DFT results

Compound & Space group & Case & Functional & Computed E$_g$ [eV] & expt. \\
\hline
Nb$_3$TaP$_4$ & No. 8 & - & optB88-vdW & 0.00 & - \\
La2NiInC & P4/mmm & - & PBEsol+DMFT & 0.00 & - \\
ThSeF$_2$ & No. 59 & constrained to the ThSF$_2$ lattice & revM06 & 5.25 & - \\
PtRhTi$_2$ & No. 123 & - & r2SCAN & 0.00 & - \\
InS & No. 12 & - & LDA & 0.55 & InS (orthorhombic, Pnnm): band gap = 2.11 eV (single crystal, 10 K, optical absorption) \\
Al$_3$PAs$_2$ & No. 119 & - & HSE06 & 2.14 & - \\
Cd$_2$MgAsClI$_2$ & No. 6 & - & r2SCAN & 1.48 & - \\
MoNb$_2$ & No. 123 & - & HSE03 & 0.00 & - \\